Simulation summary

Formula, Symmetry, Theory, Cell volume per atom [Å³ per atom], measured
monoclinic NiP2, C2/c, BEEF-vdW, 15.1, volume 14.50 Å³/atom (diffraction)
orthorhombic Cs₂ZnSn₃Se₈, "P2₁2₁2₁, #19", optB86b-vdW, 32.3, "volume 32.44 Å³/atom (293 K, diffraction)"
rock-salt RbBr, "Fm3̄m, #225", HSEsol, 40.1, volume 40.65 Å³/atom (diffraction)
trigonal Cs₃Sb₂Br₉, "P3̄m1, #164", revPBE+D3, 38.4, volume 37.80 Å³/atom (diffraction)
monoclinic LuCd₄O(BO₃)₃, "Cm, #8", HSE06, 11.8, "volume 11.77 Å³/atom (293 K, diffraction)"
rock-salt TiN, Fm-3m, r2SCANh, 9.4, volume 9.51 Å³/atom (diffraction)
rhombohedral LiBaB₉O₁₅, "R3̄c, #167", vdW-DF3-opt2, 11.5, "volume 11.37 Å³/atom (293 K, diffraction)"
TaFe2, P63/mmc, r2SCAN+D3, 13.3, -